First-principles data

Mg2Cd3S3Se2 [Imm2] (+1% [001] uniaxial strain) was studied in HSE06, where its computed electronic band gap equals 2.34 eV. Within PBEsol, Ti3Ru3IrPt2Sn3 [Imm2] (+1.5% [100] uniaxial strain) is found to have an average volume per atom of 15.6 Å³/atom. Within PBEsol, Nb2Mo2CN3 [P3m1] (at p = 4.5 GPa) is found to have a mean density of states in a window of roughly ±0.2 eV centred on E_F of 0.399 states/eV per atom. Zr2MnRh [Cmmm] was studied in r²SCAN, where its mass density equals 8.393 g/cm3 and its average nearest-neighbor distance ⟨d_NN⟩ equals 2.774 Å. Within PBEsol, Fe2Sn [P63/mmc] is found to have a mass density of 9.094 g/cm3, an average nearest-neighbor distance ⟨d_NN⟩ of 2.530 Å, a lattice parameter along the a axis of 4.336 Å, a c-axis lattice parameter of 5.167 Å and an average distance from the Fe site to its first coordination shell of 2.742 Å. Experiment gives it a = 4.224, c = 5.222 Å (diffraction). W3S2Se2Te2 [P3m1] (under biaxial strain of -1% in the (0001) plane) was studied in vdW-DF-cx, where its elastic strain energy equals 3.117 meV per atom and its mean in-plane stress (negative in compression) equals -2.317 GPa. Nb2WMo [P4/mmm] was studied in rSCAN, where its mean density of states in a window of roughly ±0.2 eV centred on E_F equals 0.604 states/eV per atom and its mean carrier speed at the Fermi energy equals 7.403 10⁵ m/s. LiTiNO [Pmmn] was studied in PET-OMAD-S (machine-learned potential), where its bulk modulus B equals 155 GPa. B7NP3As3 [R3m] was studied in HSE06, where its computed electronic band gap equals 0.75 eV. Nb3Ru5Co4 [Pmmm] was studied in PBEsol, where its minimum optical phonon frequency ω_min at the Γ point (imaginary modes negative) equals 107.5 1/cm. Ti8Fe6IrRh [I4/mmm] was studied in PBEsol, where its mean density of states in a window of roughly ±0.4 eV centred on E_F equals 0.764 states/eV per atom, its spin polarization near the Fermi level equals 17.78 %, its G_Hill equals 79.52 GPa, its E_VRH equals 211.9 GPa, its elastic tensor component C11 equals 310.4 GPa and its elastic tensor component C12 equals 151.9 GPa. Within PBEsol, Mn8CoNi3Al4 [P-43m] (-0.8% [110] uniaxial strain) (remark: doubtful) is found to have an average volume per atom of 11.5 Å³/atom. Within PET-MAD-S 1.6 (machine-learned potential), foordite (tin niobate) (under biaxial strain of +1.5% in the (001) plane) is found to have an elastic strain energy of 3.660 meV per atom and a mean in-plane stress (negative in compression) of 2.949 GPa. Within MACE-MPA-0 (machine-learned potential), Mn3FeRu12 [Im-3m] is found to have an average volume per atom of 13.5 Å³/atom. Ag3P [Pm-3m] was studied in optB88-vdW, where its reciprocal of the direction-averaged inverse hole effective mass equals 0.678 m₀, its elastic tensor component C11 equals 112.2 GPa, its elastic tensor component C12 equals 9.55 GPa and its elastic tensor component C44 equals -0.61 GPa. Within rSCAN, ZrTiPd2Si2 [P-4m2] is found to have a formation energy from the elements of -0.75 eV atom⁻¹.